Simulation summary

When MnAl4CuSe8 in R3m, no. 160 is calculated with r2SCAN+rVV10, the density of states within about 0.4 eV of the Fermi level is 0.145 states/eV per atom, the spin polarisation near the Fermi level is 94.61 % and the largest spin moment on one atom is 4.064 μB.

We ran DFT (r2SCAN) on Ni6NbTi5 in Immm, no. 71 and found that its density is 7.076 g/cm³, its mean distance to the nearest neighbour is 2.502 Å, its lattice constant a is 4.159 Å, its lattice constant b is 6.477 Å, its lattice constant c is 11.93 Å and its mean distance from the Ni site to its 13 nearest neighbours is 2.710 Å.

We ran PET-MAD-S 1.6 (machine-learned potential) on Cu2Al2Rh in P4/m, no. 83 (-1.5% biaxial strain in the (001) plane, other dimensions held) (remark: doubtful: it relaxed to a cell whose proportions differ from the given one's by over 8%) and found that its energy relative to the unstrained cell is 6.245 meV/atom and its mean in-plane stress, positive in tension is -5.420 GPa.

Measurements on unstrained Bi2Se2Te (alloy, R-3m) find a band gap of 0.25 eV (ARPES at 10-80 K). When skippenite (Bi2Se2Te) in R-3m (+1.2% uniaxial strain along [0001]) is calculated with HSE06+D3, the theoretical band gap is 1.4 eV.

When Al4InAs4Sb in R3m, no. 160 (+1% biaxial strain in the (0001) plane, other dimensions held) is calculated with DFT (r2SCAN), the hole mass (harmonic mean over directions) is 0.257 m_e, the energy relative to the unstrained cell is 2.497 meV/atom and the mean in-plane stress, positive in tension is 1.570 GPa.

We ran vdW-DF2 on Pb4Au4Sr3Ba in C2/m, no. 12 and found that its density of states within about 0.4 eV of the Fermi level is 0.644 states/eV per atom.

We ran BEEF-vdW on alpha-oxygen (remark: doubtful: it relaxed to a cell whose proportions differ from the given one's by over 8%) and found that its largest spin moment on one atom is 0.821 μB.

We ran r2SCAN+D3(BJ) on C28H24N2O4S4 in P-1, no. 2 (at 2 GPa) (remark: without LO-TO splitting) and found that its highest zone-center phonon frequency is 3246 cm⁻¹.